crystal & space group & case & method & remark & result & lab value \\
\hline
CuGaP$_{2}$SSi & P3$_{1}$ & - & r2SCAN+rVV10 & - & D$_{calc}$ 3.85 g/cm^3; ΔE vs. competing phases 9 meV atom⁻¹; atomization energy per atom 4.15 eV/atom & - \\
schiavinatoite (BNbO$_{4}$) & - & temperature: 300 & r2SCAN & - & r2SCAN-BTE phonon thermal conductivity at 300 K, maximised over all directions 46.20 W/(m K); lattice contribution to the thermal conductivity at 300 K (directional average, single isotope per element, r2SCAN + BTE) 38.58 W/(m K); four-phonon scattering fraction for heat-carrying modes at 300 K from the Boltzmann transport equation with r2SCAN 2.4 %; MFP below which phonons contribute 50% of κ$_{lat}$ at 300 K (r²SCAN, BTE) 109.2 nm; r2SCAN phonon thermal conductivity in the a direction at 300 K from Boltzmann transport theory 34.50 W/(m K); κ$_{L}$ along b at 300 K (r2SCAN, phonon BTE) 34.50 W/(m K) & - \\
BaN$_{6}$Tc$_{3}$ & P$\bar{6}$2m & - & r2SCAN & - & atomic volume 13.9 Å³/atom & - \\
PdScTe & Pnma & - & r2SCAN & - & heat of formation -0.86 eV/atom & - \\
H$_{4}$I$_{5}$In$_{4}$P & P$\bar{4}$ & - & r2SCAN+rVV10 & - & heat of formation -0.31 eV/atom & - \\
LiVO$_{3}$ (lithium metavanadate) & R3c & (10$\bar{1}$4) facet & r2SCAN+rVV10 & - & surface energy γ 0.97 J m⁻² & - \\
FeLiSi$_{2}$ & Fm$\bar{3}$m & - & r2SCAN & - & atomic volume 10.7 Å³/atom & - \\
MnN$_{2}$Sn & Pna2$_{1}$ & - & Meep, on r2SCAN with the gap of HSE06 & - & extinction ratio of the wire grid at 193 nm 36.5 dB; 193 nm transmittance as a wire-grid polarizer 24 % & - \\
Zr2BN & Cmcm & - & r2SCAN & - & heat of formation -1.37 eV/atom & - \\
KBeAlAsP & Imm2 & temperature: 300 & Boltzmann equation in r2SCAN+rVV10 & - & orientation-averaged phonon thermal conductivity at 300 K from r²SCAN Boltzmann transport calculations 4.48 W/(m K); lattice thermal conductivity along the least conductive direction at 300 K (dispersion-corrected r2SCAN) 1.66 W/(m K); r2SCAN+rVV10 anisotropy ratio (max/min) of the lattice thermal conductivity at 300 K 3.8; mean relative phonon linewidth at 300 K (dispersion-corrected r2SCAN) 2.4 %; off-diagonal share of the lattice thermal conductivity at 300 K from r2SCAN Boltzmann transport 2.76 % & - \\
Fe$_{3}$RbTe$_{3}$ & P2$_{1}$/m & - & r2SCAN & - & incompressibility 23 GPa & - \\
AsMgNa & P4/nmm & temperature: 300 & Boltzmann equation in PET-MAD, on a structure that the potential relaxed and DFT didn't & - & direction-averaged lattice thermal conductivity at 300 K from the phonon BTE with a machine-learning interatomic potential 2.38 W/(m K); MLIP-BTE lattice thermal conductivity κ$_{L}$ in the best-conducting direction at 300 K 2.87 W/(m K); lowest directional lattice thermal conductivity at 300 K from the Boltzmann transport equation with a machine-learning interatomic potential 1.40 W/(m K); κ$_{L}$,max/κ$_{L}$,min at 300 K (MLIP, BTE) 2.06; direction-averaged LTC in the isotopically pure limit at 300 K (MLP-based phonon BTE) 2.43 W/(m K); mode-averaged relative phonon linewidth ⟨Γ/ω⟩ (MLFF + BTE, 300 K) 5.85 % & - \\
InGe3Te & P63mc & - & HSE06 with spin-orbit coupling where it matters, over all directions & - & electron effective mass m* 0.10 m0 & - \\
Mg3HgPo4 & I-42m & - & r2SCAN+rVV10 & - & elastic shear modulus 11 GPa; Young's modulus 29 GPa & - \\
O$_{6}$Ru$_{2}$Ti & P2$_{1}$/c & - & r2SCAN & - & incompressibility 253 GPa & - \\
Al$_{5}$Mn$_{6}$Si$_{6}$ & I4mm & - & r2SCAN+rVV10 & - & heat of formation -0.30 eV/atom & - \\
MnN$_{2}$Sm$_{2}$ & I4/mmm & double counting: following, bands: r2scan, kelvin: 600 & r2SCAN+DMFT at 600 K, paramagnetic, with an assumed rate for phonons & - & ρ(T = 600 K) calculated within DMFT 158 uOhm cm; DMFT Seebeck coefficient at 600 K 18 μV K⁻¹ & - \\
Y$_{2}$O$_{2}$Te (yttrium oxytelluride) & I4/mmm & - & r2SCAN & - & calculated min. direct gap 2.77 eV & - \\
AlInMgSb$_{4}$Sn(102) surface & I$\bar{4}$ & - & r2SCAN & - & surface energy γ 0.53 J m⁻² & - \\
Ag2MgTe2 & P42/nmc & - & r2SCAN+rVV10 & - & heat of formation -0.38 eV/atom & - \\
CoGa$_{3}$Na$_{4}$O$_{8}$ & R$\bar{3}$m & - & the Bethe-Salpeter equation (on r2SCAN's bands) & - & BSE binding energy of the lowest singlet exciton 2.568 eV; offset above S$_{1}$ of the lowest singlet exciton that is not optically dark 2119 meV; exciton singlet–triplet splitting 714.8 meV & - \\
AlBeNO$_{3}$Si & P2$_{1}$/m & - & HSE06 & - & calculated min. direct gap 6.68 eV & - \\
CsSmCdTe3 & Cmcm & - & HSE06 with spin-orbit coupling where it matters, over all directions & without spin-orbit coupling & electron effective mass m* 0.55 m0 & - \\
BMo$_{4}$P$_{3}$ & P6$_{3}$/mmc & spin-orbit: if heavy & r2SCAN & - & Allen-Dynes logarithmic average frequency ω$_{ln}$ (r2SCAN, any SOC correction included) 20.9 meV; clean-limit London penetration depth (r2SCAN, with any spin-orbit correction) 51 nm; intrinsic coherence length ξ$_{0}$ (r²SCAN, SOC-corrected where applicable) 132 nm; relative spread of the superconducting gap over the Fermi surface (r2SCAN, with any SOC correction) 72 %; product λ⟨ω²⟩ of EPC constant and mean square phonon frequency in r2SCAN, with any SOC correction 495 meV² & - \\
In$_{7}$O$_{8}$Si$_{2}$ & Fm$\bar{3}$m & - & PBEsol & - & heat of formation -1.45 eV/atom & - \\
Ba$_{4}$BrI$_{3}$K$_{8}$SSe$_{11}$Y$_{4}$ & P2$_{1}$/m & - & HSE06 & - & calculated min. direct gap 2.74 eV & - \\
C$_{2}$NiSc(211) surface & Amm2 & no spin & PBEsol & - & surface energy γ 1.91 J m⁻² & - \\
RuTa$_{3}$ & Fm$\bar{3}$m & - & r2SCAN & - & heat of formation -0.24 eV/atom & - \\
C$_{6}$Mo$_{2}$ScTi$_{3}$ & R$\bar{3}$m & - & r2SCAN & - & intrinsic resistivity at 300 K 108.9 uOhm cm & - \\
Bi$_{2}$O$_{2}$Te (bismuth oxytelluride) & I4/mmm & (001) facet & r2SCAN & may be polar & surface energy γ 0.99 J m⁻² & - \\
γ-CuI & F-43m & - & HSEsol & - & calculated energy gap 2.58 eV & band gap = 3.1 eV (γ, direct) \\
B1 aluminium nitride & - & - & r2SCAN & without LO-TO splitting & highest-frequency Γ mode without LO–TO splitting 466 cm^-1 & AlN (F-43m): highest zone-centre phonon = 646 cm⁻¹ (film, infrared spectroscopic ellipsometry) \\